Computed values

| formula | symmetry | case | method | remark | result | measured |
|---|---|---|---|---|---|---|
| zincblende cadmium telluride | F$\bar{4}$3m | - | r2SCAN+rVV10 | - | static dielectric constant ε$_{0}$ 10 | static permittivity 10.2 (zincblende, 300 K) |
| cadmium stannate | Pbam | - | PBEsol | - | volume per atom 13 Å³/atom | volume 12.51 Å³/atom (diffraction) |
| δ-Er2S3 | P21/m | - | r2SCANh | 4f levels left out | computed band gap 2.4 eV | band gap 2.58 eV (monoclinic, single crystal) |
| hafnium indium carbide MAX phase | - | - | AM05 | - | longitudinal sound velocity 4.86 km/s; transverse speed of sound 2.94 km/s; Debye temperature (Θ$_{D}$) 375 K | Debye temperature 330 K (211 MAX phase, calorimetric) |
| β-CdP2 | P43212 | on the r2SCAN structure | r2SCAN with spin-orbit coupling, by independent particles and with the shift to HSE06's gap | - | optical permittivity ε$_{opt}$ 8.45 | CdP2 (tetragonal): electronic permittivity 8.1 (single crystal, in the basal plane, 300 K, infrared reflectivity oscillator fit) |
| omeiite (OsAs2) | Pnnm | on the r2SCAN structure | PBE0 | - | computed band gap 1.9 eV | optical gap 0.9 eV (298 K, approximate, diffuse reflectance) |
| tetragonal barium molybdate | - | - | r2SCAN+D3 | of the electrons alone, at long wavelengths | refractive index (RI) 1.85; optical anisotropy Δn 0.00576 | - |
| orthorhombic barium carbonate | Pnma | - | LDA | - | computed band gap 4.3 eV | - |
| red bronze KMo$_{3}$O$_{9}$ | C2/m | - | r2SCANh | - | heat of formation -2.1 eV atom⁻¹ | - |
| rocksalt sodium fluoride | Fm$\bar{3}$m | - | r²SCAN | of the electrons alone, at long wavelengths | refractive index (RI) 1.35; optical anisotropy Δn 0.000 | refractive index 1.34 (average index) |
| LaIr$_{2}$ | Fd$\bar{3}$m | - | SCAN | - | heat of formation -0.8 eV atom⁻¹ | - |
| CeAl2 | Fd-3m | - | BEEF-vdW | - | volume per atom 21 Å³/atom | volume 21.74 Å³/atom (diffraction) |